crystal  space group  case  measured  theory  remark  result
ordered ZnS0.4Se0.4Te0.2  R3m, #160  (11-20) facet, 8.1 Å thick film  -  Stillinger-Weber (force field)  -  surface energy 0.90 J/m2
VNbN2  Cmc21, #36  (1 1 0) facet, 3.9 Å thick film  -  PET-OMat-S (machine-learned potential)  -  surface energy 2.50 J/m2
ZrTi3VN5  I4mm  (110) surface, 6.5 Å film  -  GGA-PBE  -  density of states within about 0.2 eV of the Fermi level 0.444 states/eV per atom; largest spin moment on one atom 0.831 μB
SiC  P63/mmc  (10-10) surface, 12.4 Å film  bulk SiC (6H, P63mc): band gap = 3.0 eV (UV-Vis-NIR transmission)  GGA-PBE  -  theoretical band gap 0.00 eV
CoNiCu2Al6  P3m1, #156  (11-20) facet, 4.0 Å thick film  -  DFT-LDA  -  density of states within about 0.2 eV of the Fermi level 0.698 states/eV per atom
Ga7PAs4Sb2  Cm, #8  -  -  r²SCAN  -  lattice constant a 7.071 Å; lattice constant b 4.082 Å; lattice constant c 23.48 Å
ordered W0.5Mo0.5  Cmmm, #65  (1 0 0) facet, 7.9 Å thick film  -  rVV10  doubtful: it includes the strain energy of another functional's geometry  surface energy 3.93 J/m2
ordered Al0.5Ga0.5Se0.5S0.5  -  isolated sheet  -  GGA-PBEsol  doubtful  ionization potential 5.52 eV
beta-Ag2Te  -  Bi_Te center, site fraction 1/8  -  GGA-PBEsol  -  theoretical gap between filled and empty levels 0.000 eV
La2CuO4  Cmce, #64  -  -  LDA+U  -  density of states within about 0.4 eV of the Fermi level 0.136 states/eV per atom
corundum-type In2O3  R-3c, #167  (0001) facet, 7.3 Å thick film  In2O3 (Ia-3): ionisation energy = 8.15 eV  DFT-LDA  -  ionization potential 7.35 eV
tetrataenite (NiFe)  -  -  Fe0.5Ni0.5 (alloy, Fm-3m): ordered moment = 2.6 μB (for Fe, neutron diffraction and magnetometry)  GGA-PBE  -  density of states within about 0.2 eV of the Fermi level 0.636 states/eV per atom; mean Fermi velocity 4.669 10⁵ m/s; spin polarisation near the Fermi level -44.80 %; largest spin moment on one atom 2.677 μB
TiCl4  P2/c, #13  -  TiCl4 (monoclinic, P21/c): density = 2.11 g/cm³ (X-ray diffraction)  PBE+D3(BJ)  -  density 2.507 g/cm³; mean distance to the nearest neighbour 2.256 Å; lattice constant a 6.136 Å; lattice constant b 7.258 Å; lattice constant c 5.921 Å; β of the conventional cell 107.7 °
GaAlNAs  P3m1, #156  v_N (q = 0) center, 36-atom simulation cell, with respect to the elemental phases  -  PET-OMAD-S (machine-learned potential)  -  formation energy 1.69 eV
Ru3Al2Si  P-3m1  -  -  DFT-LDA  -  density of states within about 0.4 eV of the Fermi level 0.506 states/eV per atom
La2NiSi3  P-6m2, #187  (11-20) facet, 8.1 Å thick film  -  GGA-PBE  doubtful: it includes the strain energy of another functional's geometry  surface energy 1.06 J/m2